DFT results

When triclinic lithium silver gold arsenide (Li₂AgAuAs₄) (P1) is calculated with vdW-DF2, the V/N is 23.3 Å3/atom. When Ir2Ni (C2/m) is calculated with GGA-PBEsol, the V/N is 13.0 Å3/atom. When YSc6InN8 (C2/m) (+2% biaxial strain in the (001) plane) is calculated with GGA-PBEsol, the V/N is 12.1 Å3/atom. When ZrSeTe (P3m1) (+1.2% biaxial strain in the (0001) plane) is calculated with r2SCAN+rVV10, the V/N is 28.8 Å3/atom. Experimentally, Li2HfF6 (P-31m) has a volume of 11.06 Å³/atom (293 K, diffraction). When trigonal lithium hafnium fluoride (Li₂HfF₆) (P3̄1m) is calculated with vdW-DF3-opt2, the V/N is 11.0 Å3/atom. We ran r²SCAN on orthorhombic intermetallic CrFeIr₂ (Pmmm) ((001) in-plane biaxial strain of +3%) (remark: doubtful) and found that its V/N is 14.2 Å3/atom. When orthorhombic PbGe₃S₄ (Pmmm) is calculated with GGA-PBEsol, the V/N is 20.8 Å3/atom. When triclinic C₈H₈OSe₂ (P1̄) (at a pressure of 2 GPa) is calculated with r2SCAN+D3(BJ), the V/N is 9.6 Å3/atom.